Calculated properties

[DFT (PBEsol)] Fe3Sb in Pm-3m: compression modulus = 129 GPa
[GW (G0W0@PBE)] rhombohedral LaAl3O6 in R3: computed energy band gap = 6.57 eV
[r2SCAN meta-GGA] tetragonal ordered Ge0.75Si0.25 in P-4m2: atomic volume = 22.1 Å³ per atom
[SCAN] monoclinic ordered Zr0.25Ti0.75O2 in P2, +0.8% uniaxial strain parallel to [001] (remark: doubtful): electron band mass = 4.62 m₀
[PET-OMat-S (machine-learned potential)] orthorhombic CdHgSSe in Pmm2, (001) plane strained biaxially by +1.2%: atomic volume = 28.6 Å³ per atom
[DFT (PBE)] CuPt-ordered GaP0.5As0.5: atomic volume = 22.2 Å³ per atom
[DFT (PBEsol)] hexagonal BaSrZr2S6 in P-6m2, at a pressure of 2 GPa: atomic volume = 23.0 Å³ per atom
[DFT (PBE)] rhombohedral TaCrC2 in R-3m, with the lattice vectors of TaWC2: D(E) averaged from about 0.2 eV below to about 0.2 eV above E_F = 0.481 states/eV per atom, average band velocity magnitude at E_F = 4.015 10⁵ m/s, spin polarization around the Fermi energy = 31.02 %, maximum spin magnetic moment on a single atom = 2.031 μB
[DFT (PBEsol)] rhombohedral CdZn2Ga2O6 in R3m: direction-averaged hole mass m_h (harmonic mean) = 1.057 m₀
[DFT (PBE)] hexagonal Ca5Ni9As7 in P-6: formation energy per atom = -0.65 eV per atom
[DFT (PBE)] monoclinic LaLuO3 in P21/m (remark: without LO-TO splitting): highest-frequency Γ mode without LO–TO splitting = 540 1/cm
[PET-OMAD-S+D3(BJ) (machine-learned potential)] HfSnC2 in Cm, +3% shear strain between [010] and [001]: strain-induced change in total energy = 3.080 meV atom⁻¹, shearing stress (τ) = 2.136 GPa
[DFT (PBEsol)] Mn2ZnTe3 in P-3m1, -0.5% uniaxial strain along [0001]: computed energy band gap = 0.00 eV
[DFT (PBEsol)] rhombohedral BaFe2HfO6 in R3: a-axis length = 5.416 Å, c lattice constant = 14.26 Å, theoretical density = 7.199 g/cm³, average nearest-neighbor distance = 2.021 Å
[DFT-LDA] monoclinic In2AlPAs2 in Cm, +0.8% uniaxial strain parallel to [010]: electron band mass = 0.05 m₀
[DFT (PBE)] trigonal Sn3STe2 in P-3m1: theoretical density = 5.931 g/cm³, average nearest-neighbor distance = 3.075 Å, a-axis length = 4.404 Å, c lattice constant = 10.72 Å, mean distance between the tin site and the 6 closest atoms = 3.112 Å
[DFT (PBEsol)] rhombohedral PbMgSeTe in R3m: atomic volume = 26.9 Å³ per atom
[DFT (PBE)] zincblende MgS (remark: without LO-TO splitting): highest-frequency Γ mode without LO–TO splitting = 332 1/cm [experiment: MgS (Fm-3m): highest zone-centre phonon = 240 cm⁻¹ (infrared spectroscopy)]
[r2SCAN meta-GGA] Fe6PtO8 in C2/m: maximum spin magnetic moment on a single atom = 3.640 μB
[DFT (PBEsol)] tetragonal Ba2SnTiO6 in P4/mmm, (110) plane strained biaxially by +0.5% (remark: doubtful): electron band mass = 0.66 m₀
[PW91] trigonal Co2Cu in P-3m1: D(E) averaged from about 0.4 eV below to about 0.4 eV above E_F = 0.891 states/eV per atom, spin polarization around the Fermi energy = -52.25 %, maximum spin magnetic moment on a single atom = 1.637 μB
[HSE06@PBE] trigonal ordered Ga0.5Al0.5As in P3m1, (0001) plane strained biaxially by +2%: computed minimum direct band gap = 1.100 eV
[DFT (PBE)] tetragonal Pb2RuSnO6 in P4/mmm (remark: doubtful): spin polarization around the Fermi energy = -7.46 %, maximum spin magnetic moment on a single atom = 1.053 μB
[AM05] tetragonal LuTaO4 in P-4m2: atomic volume = 10.9 Å³ per atom [experiment: LuTaO4 (P2/c): volume = 11.92 Å³/atom (diffraction)]
[rev-vdW-DF2] monoclinic WGeSiO6 in P2, +1.6% biaxial (010) strain at constant perpendicular cell length: average nearest-neighbor distance = 1.697 Å, min. Si–1NN distance = 1.599 Å, longest Si–X distance (X = first-shell neighbor) = 1.683 Å
[DFT (PBE)] hexagonal Co6ZrSiGe5 in P6mm, (0001) plane strained biaxially by +3% (remark: doubtful: the average over energy may be far from the value at the Fermi level itself, and can even change the other way): D(E) averaged from about 0.4 eV below to about 0.4 eV above E_F = 0.712 states/eV per atom
[DFT (PBE)] Ge3Sn3N8 in R3 (remark: doubtful): direction-averaged hole mass m_h (harmonic mean) = 1.687 m₀
[DFT (PBE)] orthorhombic NbVCN in Pmm2: atomic volume = 10.1 Å³ per atom
[vdW-DF-cx] monoclinic ZrSi3O8 in P2/m (remark: doubtful): electron band mass = 0.82 m₀
[r2SCAN meta-GGA] CsCl-type HfCo: Voigt–Reuss–Hill shear modulus = 85.28 GPa, Hill Young's modulus E_H = 215.9 GPa, elastic stiffness coefficient c11 = 274.6 GPa, elastic stiffness coefficient c12 = 93.22 GPa, elastic stiffness coefficient c44 = 81.84 GPa, maximum spin magnetic moment on a single atom = 1.415 μB
[PET-OMAD-S (machine-learned potential)] orthorhombic Ba2Si in Pnma: formation energy per atom = -0.35 eV per atom [experiment: formation enthalpy = -107 kJ/mol (powder, Knudsen effusion vapour pressures)]
[DFT (PBEsol)] L12 Ni3Ge, with the lattice vectors of Ni3Mn: magnetic moment = 0.00 μ_B/atom